DFT results

| Formula | Symmetry | System | Theory | Remark | Result | experiment |
|---|---|---|---|---|---|---|
| Ag2ZnIn2S5 | P3m1, #156 | ε_biax = +3% in the (0001) plane | PBE+D3(BJ) | - | relative change in the (0001) interplanar spacing -3.079 % | - |
| 2H-gold | - | - | r²SCAN | - | volume per atom 18 A^3/atom | volume 17.77 Å³/atom (diffraction) |
| PbSiGe2 | P-4m2, #115 | - | rVV10 | doubtful: it includes the strain energy of another functional's geometry | ΔE_f 0.2 eV atom⁻¹ | - |
| Ta2As3P | Cm, #8 | +2% axial strain along [001] at fixed cross-section | GGA-PBEsol | - | lowest ω_opt(Γ) (< 0 if imaginary) 124.1 cm-1 | - |
| InBP2 | R3m | +1.5% biaxial strain in the (10-10) plane | GGA-PBE | - | electronic DOS in a window of about ±0.2 eV centered on the Fermi energy 0.067 states/eV per atom; elastic strain energy 4.598 meV atom⁻¹; average in-plane stress (σ_xx + σ_yy)/2 (tensile > 0) 2.671 GPa | - |
| AgSbHf2O6 | R3, #146 | - | GGA-PBE | doubtful | orientationally averaged effective hole mass (harmonic average) 2.140 mₑ | - |
| CuNiSn2 | P-3m1, #164 | - | PET-OMat-S (machine-learned potential) | - | volume per atom 18 A^3/atom | - |
| wurtzite aluminium arsenide | P6_3mc, #186 | - | MS2 | - | calculated direct gap E_g,dir 2.308 eV | AlAs (F-43m): smallest direct gap 3.1 eV |
| ZrWMo2N4 | P-3m1, #164 | ε_biax = +2.4% in the (0001) plane | PET-OMat-S (machine-learned potential) | - | elastic strain energy 18.76 meV atom⁻¹; average in-plane stress (σ_xx + σ_yy)/2 (tensile > 0) 10.82 GPa | - |
| RbInCuN2 | P-4m2 | - | LDA | - | volume per atom 19 A^3/atom | - |
| Cr4MnSi3 | I4/mcm, #140 | - | GGA-PBE | - | ΔE_f -0.2 eV atom⁻¹ | - |
| Mg6Sb3As | R-3m | at 1 GPa | SevenNet-0 (machine-learned potential) | - | volume per atom 27 A^3/atom | - |
| MgZn2S3 | P3m1, #156 | - | GGA-PBEsol | - | Voigt–Reuss–Hill shear modulus 26.70 GPa; E_VRH 71.14 GPa; elastic modulus C11 115.1 GPa; elastic modulus C12 51.24 GPa; elastic modulus C13 44.12 GPa | - |
| AlB5N5P | P3m1, #156 | - | rev-vdW-DF2 | - | electronic DOS in a window of about ±0.4 eV centered on the Fermi energy 0.154 states/eV per atom | - |
| Ta3VO10 | Pm | - | GGA-PBEsol | doubtful | orientationally averaged effective hole mass (harmonic average) 2.948 mₑ | - |
| ZrHfO4 | P2/c, #13 | with the lattice vectors of ZrTiO4 | HSE | - | calculated direct gap E_g,dir 6.096 eV | - |